First-principles data

SevenNet-l3i5 (machine-learned potential) predicts that tetragonal Sr2LaNbO6 (space group No. 123) (remark: without LO-TO splitting) has a maximum zone-center phonon frequency (no LO-TO splitting) of 750 cm-1. MS2 gives cubic cesium chloride (space group No. 221) (-3% biaxial strain parallel to (110)) (remark: without LO-TO splitting) a maximum zone-center phonon frequency (no LO-TO splitting) of 121 cm-1. Experiment gives CsCl (Pm-3m) a highest zone-centre phonon of 101 cm⁻¹ (film, far-infrared transmission). PET-OMat-S (machine-learned potential) predicts that ZrHfN2 (space group P-6m2) (remark: without LO-TO splitting) has a maximum zone-center phonon frequency (no LO-TO splitting) of 626 cm-1. DFT (PBE) gives orthorhombic Li2HOI (space group No. 62) (sheared by +1.8% between the [100] and [010] axes) (remark: without LO-TO splitting) a maximum zone-center phonon frequency (no LO-TO splitting) of 3564 cm-1.